When Ga2AlNAs2 [I-4m2, No. 119] is calculated with GGA-PBEsol (remark: without LO-TO splitting), the highest zone-center phonon is 456 cm-1.
When a sheet of PbGeCTe (-2% biaxial strain in its plane) is calculated with LDA (remark: doubtful), the density of states within about 0.2 eV of the Fermi level is 0.199 states/eV per atom.
We ran LDA on Sn2Si6C7Ge [P3m1, No. 156] (+2.4% isotropic strain within the (0001) plane) and found that its density of states within about 0.4 eV of the Fermi level is 0.089 states/eV per atom and its mean in-plane stress, positive in tension is 7.830 GPa.
We ran r²SCAN on rock-salt SrS [Fm-3m] and found that its shear modulus (Hill average) is 35.17 GPa, its Young's modulus (Hill average) is 86.22 GPa, its elastic constant C11 is 119.5 GPa, its elastic constant C12 is 18.85 GPa and its elastic constant C44 is 27.57 GPa.
When Sr2InTaO6 [C2/m] is calculated with HSE06@PBE, the calculated band gap is 5.9 eV. As measured, Sr2InTaO6 (P21/c) has a band gap of 3.84 eV (powder, diffuse reflectance).
When a sheet of CdI2 is calculated with GGA-PBEsol, the electron effective mass is 0.44 m_e.
When an isolated sheet of Sb2SeTe2 (in-plane ε_xx = ε_yy = +1.5%) is calculated with GGA-PBEsol (remark: doubtful), the ionization potential is 5.6 eV.
When CuCo2Ge2 [Pmma, No. 51] (-1.6% isotropic strain within the (100) plane) is calculated with GGA-PBE, the volume is 13 Å³/atom.
We ran r2SCANh on Ta3VO10 [Pm, No. 6] (5 GPa) and found that its calculated smallest direct gap is 2.742 eV.
When CoCuRh4O8 [F-43m, No. 216] is calculated with GGA-PBEsol, the lattice constant a is 8.448 Å, the density is 7.295 g/cm³, the mean distance to the nearest neighbour is 1.983 Å, the shortest distance from Co to its first shell of neighbours is 1.940 Å and the longest distance from Co to its first shell of neighbours is 1.940 Å.
When Na2PO8Cl [P3, No. 143] (-1.5% uniaxial deformation along [0001]) is calculated with GGA-PBEsol, the volume is 26 Å³/atom.
We ran GFN1-xTB (tight binding) on GeSi2N4 [Pm] (+3% uniaxial strain along [010], other dimensions held) and found that its calculated smallest direct gap is 3.907 eV.